With DFT-HSE06, we obtain for In3AlAs4 in P3m1 a calculated electronic band gap of 0.81 eV.
Calculations on Zr2Ni2AlSb in I-42d with DFT-HSE06 yield a formation energy of -0.81 eV atom⁻¹.
Calculations on monoclinic In2TaNbO8 (indium tantalum niobium oxide) in P2, #3 (+1.5% biaxial strain in the (010) plane, other dimensions held) with N12-SX yield a calculated smallest valence-to-conduction band gap at the same k-point of 5.127 eV.
With vdW-DF2, we obtain for tetragonal Al1 B2 N2 P1 in I-4m2, #119 a bulk modulus B_0 of 189 GPa.
With DFT (LDA), we obtain for L12 Pt3Pb in Pm-3m a volume of 16.5 A^3/atom. Experimentally, it has a volume of 16.71 Å³/atom (diffraction).
With DFT-PBEsol, we obtain for cubic MgZr3C (magnesium zirconium carbide) in Pm-3m, #221 a ρ(300 K) of 32.0 μΩ cm.
With PET-OMat-S (machine-learned potential), we obtain for monoclinic Al2 Ga1 In1 P2 Sb2 in P2, #3 (+2.4% biaxial strain in the (001) plane, other dimensions held) (remark: without LO-TO splitting) a maximum zone-center phonon frequency (no LO-TO splitting) of 342 cm-1.
With SevenNet-l3i5 (machine-learned potential), we obtain for La2Rh4NiPtB2 in I4/mmm a lowest ω_opt(Γ) (< 0 if imaginary) of -33.58 cm-1.
Calculations on 1T-VSe2 in P-3m1 with vdW-DF-cx yield a net magnetic moment μ of 0.24 μB/atom.
Calculations on C38-type MnAlGe (+2% biaxial strain in the (110) plane) with DFT (LDA) yield a net magnetic moment μ of 0.69 μB/atom. In experiments on unstrained MnAlGe (Cu2Sb type, P4/nmm), the saturation moment per atom is 0.567 μB.
Calculations on Y2Sc6N in Fm-3m with DFT-PBEsol yield a Poisson's ratio (Voigt–Reuss–Hill average) of 0.371.
With DFT-r2SCAN, we obtain for cubic LiCaCoH6 (lithium calcium cobalt hydride) in F-43m, #216 (-2% biaxial strain in the (110) plane) a calculated density of 2.480 g/cm3, a mean nearest-neighbour (NN) spacing of 1.700 Å, a shortest bond length from Ca to its first coordination sphere of 2.345 Å, a longest Ca–X distance (X = first-shell neighbor) of 2.425 Å and a strain component in the direction normal to (110) of 1.513 %.